Simulation summary

With LDA, we obtain for zinc silicon nitride (ZnSiN2) (R3m) a harmonic average of the effective mass of holes over crystal directions of 0.662 m0.
With HISS, we obtain for CaMnCr4Se8 (F-43m) (+0.5% uniaxial strain along [111]) a magnetic moment of 1.21 μB per atom.
Calculations on AlV5 (Cmmm) (under an applied pressure of 15 GPa) with HSE06 yield a cell volume per atom of 12.5 A^3/atom.
Calculations on NiAl4 (R-3m) with EAM (force field) yield a lowest Γ-point phonon frequency excluding acoustic modes (imaginary reported as negative) of 73.49 cm⁻¹.
With PET-OMat-S (machine-learned potential), we obtain for Ru3Zn (P-6m2) ((10-10) in-plane biaxial strain of +1%) a lowest Γ-point phonon frequency excluding acoustic modes (imaginary reported as negative) of 85.79 cm⁻¹.
With MACE-MPA-0+D3(BJ) (machine-learned potential), we obtain for GeS2Se6Sn3 (P3m1) ((0001) in-plane biaxial strain of +1.6%) (remark: without LO-TO splitting) a highest optical phonon frequency at Γ of 299 cm⁻¹.
Calculations on Ag2CdPbS2Se2 (Fmm2) with PBEsol+D3 (remark: doubtful: it includes the strain energy of another functional's geometry) yield an E_form of -0.22 eV per atom.
Calculations on W3Se2Te4 (P-6m2) (-2.4% uniaxial strain along [0001]) with rVV10 yield a calculated VBM–CBM gap of 0.36 eV.
With LDA, we obtain for As2PS3Sc6 (C2/m) an E_form of -1.85 eV per atom.
With PET-OMat-S (machine-learned potential), we obtain for Ga2GeMgN4 (I-42m) an elastic modulus C44 of 136.0 GPa, a Voigt-Reuss-Hill Poisson ratio ν_VRH of 0.248, an aggregate compressional wave velocity VP of 7.411 km/s, a transverse elastic wave velocity in the polycrystal of 4.291 km/s and a Debye temperature from elastic constants of 621.0 K.
With EAM (force field), we obtain for Au5NiPd2 (C222) a cell volume per atom of 15.8 A^3/atom.
Calculations on AlGaN2 (Cm) with DD-r2SCANH yield a calculated VBM–CBM gap of 5.03 eV.
Calculations on Pb5SiSn2 (P3m1) with HSE06 yield a DOS within ~0.2 eV of EF of 0.187 states/eV per atom, a G_VRH of 15.06 GPa, an isotropic Young's modulus in the Voigt–Reuss–Hill (VRH) scheme of 39.61 GPa, an elastic modulus C11 of 54.90 GPa, an elastic modulus C12 of 27.69 GPa and an elastic modulus C13 of 23.11 GPa.
Calculations on CsNiO2Rb (Cmcm) with r2SCAN (remark: doubtful) yield an average electron effective mass of 5.15 m0.
Calculations on In4N5Y (I-4m2) with r2SCAN (remark: without LO-TO splitting) yield a highest optical phonon frequency at Γ of 599 cm⁻¹.
With LDA, we obtain for GeSi (Pnnm) a calculated VBM–CBM gap of 0.25 eV. In the lab, Si0.5Ge0.5 (alloy, amorphous) shows an optical gap of 1.43 eV (film, hydrogenated a-Si,Ge:H, about 50 at.% Ge, magnetron sputtered, Tauc plot).
With PET-MAD-S 1.6+D3(BJ) (machine-learned potential), we obtain for FrAgHgS2 (I-4m2) an E_form of -0.62 eV per atom.
With r2SCAN, we obtain for AlPS4 (I-4) (+1.5% biaxial strain in the (001) plane) a lattice constant a of 5.674 angstrom, a cell length c of 8.568 angstrom, a density ρ of 2.242 g cm⁻³, an average nearest-neighbour interatomic distance of 2.087 angstrom, a shortest P–X distance (X in the first shell) of 2.050 angstrom and a largest P–ligand distance in the first coordination shell of 2.050 angstrom.
Calculations on AuGaTe2 (P1) ((001) in-plane biaxial strain of -1%) with PET-OMat-S+D3(BJ) (machine-learned potential) yield a cell volume per atom of 27.7 A^3/atom.
Calculations on PtCu (Pm-3m) with PET-OMat-S (machine-learned potential) (remark: without LO-TO splitting) yield a highest optical phonon frequency at Γ of 203 cm⁻¹.
Calculations on HfMgPtRu (F-43m) with AM05 yield a DOS within ~0.2 eV of EF of 0.154 states/eV per atom and a ⟨vF⟩ of 4.726 10⁵ m/s.
With PBEsol+D3(BJ), we obtain for Si5GeSn4 (I-4m2) (at 8 GPa) a cell volume per atom of 23.1 A^3/atom.
Calculations on Ag2C4KN4Na (P2/m) (under an applied pressure of 2 GPa) with r2SCAN yield a cell volume per atom of 17.0 A^3/atom.
Calculations on YCuInAl4 (P4/mmm) with MS-B86bl yield an E_form of -0.25 eV per atom.
With r2SCAN+SOC, we obtain for AuCu2Zn (P4/mmm) an E_form of -0.14 eV per atom.
Calculations on MgO3Zn2 (I4/mmm) (under an applied pressure of 6 GPa) with GW (G0W0@r2SCAN) yield a calculated VBM–CBM gap of 3.81 eV. Experiment gives MgO3Zn2 (alloy, P63mc) a band gap of 3.99 eV (film, optical transmission).
Calculations on Ge3Pb2Si (Cm) (under an applied pressure of 4 GPa) with LDA yield a calculated VBM–CBM gap of 0.00 eV.
With PBEsol, we obtain for Ga2Li2SSe3 (C2) a bulk elastic modulus of 40 GPa.
With PET-MAD-S 1.6 (machine-learned potential), we obtain for Ga5AlN4P2 (P3m1) a bulk elastic modulus of 139 GPa.
Calculations on Al2Ir6Zn3Zr (Immm) ((100) in-plane biaxial strain of +1.5%) with r2SCAN yield a largest Zr–ligand distance in the first coordination shell of 3.101 angstrom and an εzz (z normal to the (100) plane) of -1.228 %.
With PBEsol, we obtain for HfO3Zn (R3c) an elastic modulus C13 of 121.5 GPa, an elastic modulus C33 of 248.0 GPa, an elastic modulus C44 of 76.49 GPa, a Voigt-Reuss-Hill Poisson ratio ν_VRH of 0.314, an aggregate compressional wave velocity VP of 5.780 km/s and a transverse elastic wave velocity in the polycrystal of 3.012 km/s.
With HSE06, we obtain for AuCrSe4 (P2/m) a cell volume per atom of 22.7 A^3/atom.